Relaxed structures from a DFT study of Sb on Pb's site in PbSe (Fm-3m)

They can include metastable forms and reference structures, such as a clean host or a free molecule. Learned potentials proposed many of the starting structures, and made any amorphous part.

A periodic cell (Pb26SbSe27, charge +1), relaxed in r2SCAN+rVV10:
54
Lattice="9.2109 0 -9.2109 0 9.2109 -9.2109 9.2109 9.2109 0" pbc="T T T"
Sb 9.224 9.222 -18.405
Se 9.205 9.209 -15.513
Se 12.284 12.272 -15.356
Pb 15.35 12.291 -15.353
Se 15.363 15.36 -15.377
Pb 12.299 15.345 -15.338
Se 9.2 6.159 -12.285
Se 6.144 9.208 -12.289
Pb 9.215 9.212 -12.28
Se 12.258 9.21 -12.27
Se 9.204 12.256 -12.281
Pb 12.288 12.289 -12.283
Se 15.349 12.269 -12.293
Pb 9.215 15.348 -12.284
Pb 15.35 15.341 -12.293
Se 12.268 15.36 -12.278
Se 9.212 2.883 -9.219
Pb 12.296 3.086 -9.209
Pb 3.084 6.133 -9.207
Pb 9.217 6.149 -9.211
Se 6.147 6.162 -9.232
Se 12.27 6.16 -9.211
Se 2.924 9.209 -9.223
Pb 6.142 9.213 -9.214
Se 9.209 9.203 -9.226
Pb 12.302 9.216 -9.209
Se 15.487 9.212 -9.214
Se 6.151 12.258 -9.229
Pb 9.214 12.303 -9.213
Se 12.274 12.258 -9.209
Pb 15.343 12.294 -9.218
Se 9.21 15.499 -9.218
Se 6.156 3.06 -6.162
Se 9.22 6.159 -6.162
Se 6.16 9.211 -6.173
Se 12.273 9.21 -6.155
Se 9.223 12.257 -6.156
Pb 6.131 0.001 -6.131
Pb 3.089 3.088 -6.126
Pb 9.216 3.087 -6.133
Pb 0.006 6.129 -6.133
Se 3.07 6.149 -6.148
Pb 6.144 6.136 -6.14
Pb 3.091 9.215 -6.13
Pb 9.218 9.213 -6.117
Pb 3.082 0.001 -3.08
Se 3.06 3.059 -3.063
Pb 6.132 3.079 -3.087
Pb 3.082 6.134 -3.071
Se 6.136 6.148 -3.085
Pb 6.139 9.211 -3.077
Pb 9.211 12.29 -3.082
Se 9.213 9.212 -2.955
Pb 6.141 6.134 -0.005

A periodic cell (Pb26SbSe27, charge +1), relaxed in r2SCAN+rVV10:
54
Lattice="9.2109 0 -9.2109 0 9.2109 -9.2109 9.2109 9.2109 0" pbc="T T T"
Pb 12.363 12.332 -18.364
Sb 9.352 9.243 -18.285
Se 9.163 9.203 -15.569
Se 12.232 12.264 -15.4
Se 15.31 15.336 -15.416
Pb 6.185 9.213 -15.29
Pb 12.377 9.213 -15.253
Pb 9.273 12.335 -15.275
Pb 15.409 12.289 -15.292
Pb 12.355 15.335 -15.283
Se 9.148 6.128 -12.325
Se 6.07 9.185 -12.35
Se 12.194 9.189 -12.321
Se 9.153 12.242 -12.321
Se 15.296 12.245 -12.332
Se 12.214 15.335 -12.321
Pb 6.192 6.13 -12.231
Pb 3.136 9.212 -12.239
Pb 9.272 9.213 -12.171
Pb 6.192 12.285 -12.232
Pb 12.342 12.288 -12.226
Pb 9.266 15.361 -12.221
Se 6.094 6.124 -9.268
Se 12.216 6.138 -9.252
Se 2.847 9.199 -9.254
Se 9.154 9.183 -9.269
Se 15.346 9.191 -9.251
Se 6.1 12.241 -9.264
Se 9.168 15.442 -9.251
Se 9.17 2.852 -9.249
Pb 6.192 3.069 -9.156
Pb 3.144 6.107 -9.151
Pb 6.245 9.211 -9.154
Se 12.22 12.254 -9.249
Pb 6.21 15.359 -9.159
Pb 9.278 6.17 -9.15
Pb 12.41 9.218 -9.146
Pb 9.279 12.341 -9.148
Se 6.1 3.044 -6.2
Se 3.019 6.127 -6.19
Se 9.165 6.143 -6.202
Se 6.099 9.189 -6.219
Se 12.224 9.196 -6.195
Se 9.169 12.257 -6.199
Pb 3.146 3.092 -6.068
Pb 0.061 6.108 -6.072
Pb 6.199 6.133 -6.083
Pb 9.28 9.219 -6.021
Se 3.005 3.042 -3.107
Se 6.083 6.122 -3.124
Se 9.166 9.194 -3.076
Pb 0.055 3.07 -3.02
Pb 3.129 6.134 -3.014
Pb 6.22 9.208 -2.991

A periodic cell (Pb63SbSe64, charge +1), relaxed in r2SCAN+rVV10:
128
Lattice="-12.2813 0 12.2813 0 12.2813 12.2813 -12.2813 12.2813 0" pbc="T T T"
Pb -3.054 3.07 0.027
Pb -9.184 9.195 0.028
Se -12.256 12.29 2.89
Pb -6.115 3.088 3.104
Se -3.049 3.074 3.089
Pb -9.174 6.144 3.107
Se -6.118 6.146 3.091
Pb -3.052 6.148 3.096
Pb -12.253 9.195 3.097
Se -9.191 9.218 3.09
Pb -6.111 9.209 3.1
Pb -15.344 12.288 3.09
Se -15.333 12.287 6.149
Pb -9.178 3.088 6.166
Se -6.118 3.072 6.163
Pb -12.25 6.149 6.173
Se -9.19 6.146 6.163
Pb -6.117 6.146 6.164
Se -3.046 6.147 6.162
Pb -15.326 9.218 6.166
Se -12.261 9.223 6.153
Pb -9.181 9.208 6.17
Se -6.118 9.219 6.163
Pb -18.387 12.289 6.175
Pb -12.255 12.288 6.217
Se -9.204 12.287 6.153
Pb -15.33 15.358 6.167
Se -12.261 15.35 6.154
Pb -12.254 3.07 9.227
Se -9.192 3.074 9.232
Pb -15.324 6.145 9.237
Se -12.262 6.139 9.234
Pb -9.185 6.148 9.228
Se -6.119 6.147 9.235
Pb -18.395 9.218 9.236
Se -15.332 9.215 9.23
Pb -12.256 9.2 9.222
Se -9.192 9.218 9.235
Pb -6.114 9.218 9.235
Se -3.051 9.217 9.23
Pb -21.472 12.289 9.218
Se -18.413 12.287 9.23
Pb -15.342 12.287 9.22
Se -12.27 12.285 9.182
Pb -9.168 12.287 9.237
Se -6.12 12.287 9.232
Pb -18.395 15.358 9.232
Se -15.332 15.357 9.23
Pb -12.257 15.376 9.228
Se -9.193 15.355 9.236
Pb -15.324 18.43 9.238
Se -12.262 18.432 9.234
Se -12.258 2.907 12.304
Pb -18.388 6.149 12.312
Se -15.329 6.14 12.3
Se -9.202 6.144 12.302
Pb -12.256 6.177 12.305
Se -18.409 9.222 12.301
Pb -15.339 9.2 12.306
Se -12.266 9.182 12.296
Pb -9.172 9.217 12.308
Se -6.118 9.221 12.302
Se -21.674 12.29 12.307
Pb -18.345 12.288 12.307
Se -15.38 12.285 12.293
Pb -12.234 12.296 12.327
Se -9.201 12.285 12.294
Pb -6.096 12.288 12.306
Se -2.988 12.289 12.295
Pb -21.451 15.385 12.309
Se -18.408 15.35 12.302
Pb -15.334 15.376 12.305
Se -12.266 15.371 12.297
Pb -9.178 15.359 12.308
Se -6.119 15.351 12.302
Pb -18.386 18.434 12.312
Se -15.329 18.432 12.301
Pb -12.256 18.431 12.305
Se -9.201 18.428 12.302
Pb -15.323 21.507 12.308
Se -12.26 21.613 12.302
Sb -24.478 12.313 12.364
Se -12.26 6.144 15.361
Se -15.327 9.218 15.37
Pb -12.254 9.218 15.39
Se -9.194 9.222 15.369
Pb -21.437 12.288 15.406
Se -18.41 12.287 15.358
Pb -15.326 12.288 15.394
Se -12.269 12.286 15.363
Pb -9.182 12.288 15.38
Se -6.123 12.287 15.363
Pb -24.534 15.385 15.392
Se -21.473 15.355 15.371
Pb -18.391 15.368 15.384
Se -15.326 15.355 15.37
Pb -12.254 15.36 15.383
Se -9.194 15.352 15.368
Pb -21.455 18.433 15.389
Se -18.399 18.428 15.372
Pb -15.334 18.428 15.377
Se -12.26 18.428 15.361
Pb -18.396 21.489 15.381
Se -15.331 21.499 15.371
Pb -15.327 9.219 18.448
Se -12.26 9.222 18.444
Se -15.33 12.287 18.442
Se -9.2 12.287 18.439
Se -18.4 15.356 18.444
Pb -15.331 15.358 18.447
Se -12.26 15.351 18.443
Se -21.471 18.428 18.444
Pb -18.398 18.429 18.445
Se -15.327 18.427 18.443
Pb -21.462 21.489 18.448
Se -18.399 21.502 18.444
Pb -18.385 12.29 18.458
Pb -12.257 12.288 18.465
Pb -21.46 15.368 18.453
Pb -24.531 18.434 18.457
Pb -15.318 12.288 21.526
Pb -18.396 15.358 21.512
Se -15.332 15.356 21.512
Pb -21.467 18.428 21.509
Se -18.401 18.427 21.517
Pb -24.536 21.507 21.52
Se -21.472 21.499 21.513
Se -12.268 12.289 21.576

A periodic cell (Pb26SbSe27, charge +1), relaxed in r2SCAN+rVV10:
54
Lattice="9.2109 0 -9.2109 0 9.2109 -9.2109 9.2109 9.2109 0" pbc="T T T"
Pb 12.276 12.268 -18.394
Pb 15.327 15.313 -18.406
Sb 9.171 9.186 -18.33
Se 9.174 9.186 -15.52
Se 15.342 15.338 -15.353
Pb 6.11 9.192 -15.298
Pb 9.204 12.285 -15.317
Se 12.262 12.253 -15.336
Pb 15.336 12.275 -15.32
Pb 12.276 15.32 -15.316
Se 9.182 6.13 -12.264
Pb 12.266 6.116 -12.262
Se 6.116 9.185 -12.268
Se 12.231 9.189 -12.254
Se 9.181 12.24 -12.266
Se 15.326 12.248 -12.272
Pb 6.121 12.266 -12.264
Pb 12.267 12.263 -12.253
Pb 18.41 12.259 -12.262
Pb 9.194 15.335 -12.268
Se 12.248 15.334 -12.257
Pb 15.322 15.319 -12.276
Pb 3.069 9.19 -12.245
Pb 9.21 9.188 -12.212
Se 9.184 2.878 -9.195
Se 6.131 6.139 -9.207
Pb 9.195 6.105 -9.19
Se 12.252 6.138 -9.188
Se 2.92 9.188 -9.196
Pb 6.109 9.194 -9.181
Se 9.197 9.191 -9.217
Pb 12.277 9.193 -9.176
Se 15.483 9.181 -9.189
Se 6.131 12.236 -9.205
Se 12.252 12.242 -9.187
Pb 9.199 12.27 -9.187
Pb 15.328 12.274 -9.191
Pb 12.272 15.329 -9.19
Se 9.193 15.492 -9.195
Se 6.131 9.186 -6.153
Se 6.133 3.035 -6.142
Pb 3.071 3.066 -6.097
Se 3.051 6.126 -6.125
Pb 6.118 6.103 -6.116
Se 9.198 6.134 -6.142
Pb 3.092 9.191 -6.102
Pb 9.208 9.196 -6.054
Se 12.246 9.19 -6.136
Se 9.198 12.24 -6.144
Pb 9.199 15.309 -6.115
Se 6.116 6.124 -3.061
Se 3.037 3.041 -3.045
Pb 6.14 9.189 -3.048
Se 9.181 9.188 -2.98

A periodic cell (Pb26SbSe27, charge +1), relaxed in HSE06:
54
Lattice="9.2109 0 -9.2109 0 9.2109 -9.2109 9.2109 9.2109 0" pbc="T T T"
Pb 12.368 12.342 -18.358
Sb 9.366 9.26 -18.267
Se 9.175 9.207 -15.606
Se 12.232 12.266 -15.397
Se 15.308 15.336 -15.415
Pb 6.168 9.212 -15.292
Pb 9.278 12.343 -15.268
Pb 15.407 12.291 -15.289
Pb 12.357 15.34 -15.279
Pb 12.384 9.214 -15.25
Se 6.067 9.188 -12.353
Se 9.15 6.125 -12.331
Pb 3.134 9.212 -12.258
Se 12.197 9.191 -12.32
Se 9.152 12.242 -12.323
Se 15.295 12.247 -12.336
Se 12.214 15.335 -12.323
Pb 6.198 6.135 -12.225
Pb 9.271 9.21 -12.168
Pb 6.195 12.285 -12.23
Pb 12.347 12.29 -12.228
Pb 9.271 15.368 -12.206
Se 6.087 6.123 -9.268
Se 12.214 6.137 -9.254
Se 9.136 9.165 -9.281
Se 15.318 9.194 -9.25
Se 6.096 12.242 -9.266
Se 12.224 12.258 -9.252
Se 9.172 2.826 -9.246
Pb 6.192 3.062 -9.154
Se 2.811 9.205 -9.245
Pb 6.258 9.21 -9.152
Pb 6.22 15.368 -9.154
Se 9.169 15.424 -9.249
Pb 3.142 6.098 -9.146
Pb 9.28 6.173 -9.145
Pb 12.409 9.217 -9.148
Pb 9.28 12.344 -9.145
Se 6.099 3.041 -6.203
Se 3.019 6.125 -6.189
Se 9.164 6.139 -6.205
Se 6.099 9.192 -6.22
Se 12.231 9.198 -6.189
Se 9.166 12.259 -6.195
Pb 3.149 3.092 -6.065
Pb 0.068 6.099 -6.074
Pb 6.198 6.137 -6.08
Pb 9.276 9.217 -6.016
Se 3.004 3.043 -3.11
Se 6.082 6.122 -3.127
Se 9.168 9.195 -3.1
Pb 0.061 3.061 -3.022
Pb 3.135 6.137 -3.015
Pb 6.229 9.21 -2.984

A periodic cell (Pb26SbSe27, net moment 1 μB), relaxed in HSE06:
54
Lattice="9.2109 0 -9.2109 0 9.2109 -9.2109 9.2109 9.2109 0" pbc="T T T"
Pb 12.33 12.316 -18.383
Pb 15.374 15.389 -18.373
Se 9.141 9.186 -15.594
Se 12.233 12.294 -15.406
Se 15.31 15.344 -15.408
Pb 6.176 9.223 -15.305
Pb 9.261 12.319 -15.316
Pb 15.403 12.289 -15.302
Pb 12.355 15.348 -15.293
Se 9.165 6.143 -12.331
Pb 3.127 9.223 -12.254
Se 6.081 9.217 -12.348
Se 12.234 9.216 -12.348
Se 9.168 12.302 -12.343
Se 15.309 12.298 -12.33
Se 12.235 15.345 -12.332
Pb 9.272 15.393 -12.272
Pb 6.196 6.161 -12.239
Pb 9.28 9.234 -12.236
Pb 15.438 9.229 -12.207
Pb 6.198 12.291 -12.237
Pb 12.341 12.29 -12.243
Se 9.171 3.077 -9.257
Se 6.101 6.141 -9.266
Se 12.231 6.127 -9.265
Se 2.838 9.185 -9.289
Se 15.288 9.214 -9.251
Se 9.102 9.285 -9.327
Se 6.088 12.302 -9.262
Se 12.215 12.28 -9.262
Se 9.172 15.613 -9.256
Pb 6.211 3.061 -9.168
Pb 3.158 6.094 -9.166
Pb 9.264 6.103 -9.173
Pb 6.192 9.231 -9.152
Pb 12.371 9.215 -9.152
Pb 9.259 12.241 -9.18
Sb 0.146 9.122 -9.069
Se 6.098 3.085 -6.198
Se 3.021 6.133 -6.197
Se 9.166 6.127 -6.2
Se 6.08 9.215 -6.197
Se 12.222 9.215 -6.207
Se 9.17 12.28 -6.216
Pb 3.135 3.084 -6.092
Pb 0.057 6.094 -6.065
Pb 6.19 6.147 -6.083
Pb 9.28 9.217 -6.063
Pb 3.182 9.219 -6.04
Se 3.021 3.086 -3.121
Se 6.099 6.14 -3.118
Se 9.179 9.215 -3.144
Pb 0.053 3.061 -3.011
Pb 3.138 6.148 -3.034

A periodic cell (Pb26SbSe27, charge +1), relaxed in DD-RSH-CAM:
54
Lattice="9.2109 0 -9.2109 0 9.2109 -9.2109 9.2109 9.2109 0" pbc="T T T"
Pb 12.364 12.337 -18.361
Sb 9.359 9.252 -18.274
Se 9.175 9.206 -15.594
Se 12.235 12.265 -15.395
Se 15.312 15.336 -15.413
Pb 6.171 9.211 -15.294
Pb 9.274 12.337 -15.272
Pb 15.405 12.289 -15.293
Pb 12.353 15.341 -15.282
Se 9.152 6.128 -12.327
Pb 3.131 9.21 -12.255
Se 6.071 9.188 -12.348
Se 12.201 9.191 -12.318
Se 9.154 12.243 -12.32
Se 15.298 12.247 -12.333
Se 12.216 15.335 -12.319
Pb 6.194 6.135 -12.23
Pb 9.268 9.21 -12.178
Pb 6.191 12.284 -12.233
Pb 12.343 12.289 -12.229
Pb 9.267 15.366 -12.212
Se 6.092 6.126 -9.266
Se 12.217 6.139 -9.251
Se 9.142 9.169 -9.276
Se 6.1 12.242 -9.264
Se 9.175 2.833 -9.244
Pb 6.191 3.063 -9.158
Pb 3.14 6.103 -9.15
Se 2.823 9.204 -9.245
Pb 6.247 9.21 -9.155
Pb 12.404 9.217 -9.15
Se 15.334 9.194 -9.248
Se 12.226 12.257 -9.248
Pb 6.214 15.366 -9.158
Se 9.173 15.435 -9.246
Pb 9.276 6.164 -9.149
Pb 9.277 12.34 -9.148
Se 6.104 3.042 -6.2
Se 3.021 6.127 -6.187
Se 9.167 6.141 -6.202
Se 6.101 9.192 -6.216
Se 12.231 9.198 -6.189
Se 9.17 12.258 -6.194
Pb 3.146 3.09 -6.068
Pb 0.064 6.104 -6.075
Pb 6.196 6.136 -6.083
Pb 3.168 9.213 -6.044
Pb 9.274 9.217 -6.021
Se 3.007 3.043 -3.105
Se 6.085 6.123 -3.123
Se 9.171 9.196 -3.085
Pb 0.056 3.063 -3.023
Pb 3.131 6.137 -3.018
Pb 6.223 9.209 -2.99

A periodic cell (Pb26SbSe27, net moment 1 μB), relaxed in DD-RSH-CAM:
54
Lattice="9.2109 0 -9.2109 0 9.2109 -9.2109 9.2109 9.2109 0" pbc="T T T"
Se 9.172 9.214 -15.538
Pb 6.156 9.218 -15.353
Se 12.28 12.299 -15.365
Se 15.347 15.35 -15.375
Pb 12.311 15.36 -15.329
Pb 6.151 6.15 -12.281
Se 9.197 6.148 -12.29
Pb 3.083 9.219 -12.27
Se 6.135 9.212 -12.298
Pb 9.224 9.218 -12.272
Se 12.274 9.216 -12.305
Se 9.202 12.29 -12.293
Pb 12.288 12.289 -12.284
Se 15.348 12.287 -12.299
Se 12.268 15.35 -12.296
Se 2.902 9.214 -9.251
Se 9.209 2.954 -9.224
Pb 3.1 6.148 -9.201
Se 6.142 6.149 -9.235
Pb 9.228 6.133 -9.203
Se 12.268 6.148 -9.226
Pb 15.358 6.155 -9.205
Sb 0.037 9.195 -9.17
Pb 6.15 9.216 -9.212
Se 9.191 9.236 -9.244
Pb 12.329 9.219 -9.189
Se 15.454 9.221 -9.211
Se 6.139 12.291 -9.229
Pb 9.213 12.266 -9.214
Se 12.265 12.289 -9.218
Pb 15.358 12.275 -9.219
Se 9.209 15.564 -9.225
Se 6.141 3.085 -6.158
Se 3.065 6.148 -6.157
Se 9.203 6.149 -6.163
Se 6.126 9.218 -6.156
Se 12.262 9.225 -6.167
Se 9.211 12.288 -6.166
Pb 3.083 3.081 -6.133
Pb 9.219 3.082 -6.142
Pb 0.022 6.144 -6.123
Pb 6.157 6.145 -6.134
Pb 3.111 9.221 -6.108
Pb 9.245 9.221 -6.101
Pb 6.148 12.291 -6.147
Se 3.062 3.083 -3.078
Pb 6.139 3.071 -3.081
Pb 3.091 6.146 -3.062
Se 6.132 6.137 -3.094
Pb 9.23 6.159 -3.07
Pb 6.157 9.217 -3.065
Pb 9.217 12.274 -3.073
Se 9.222 9.218 -2.988
Pb 3.082 3.079 -0.005
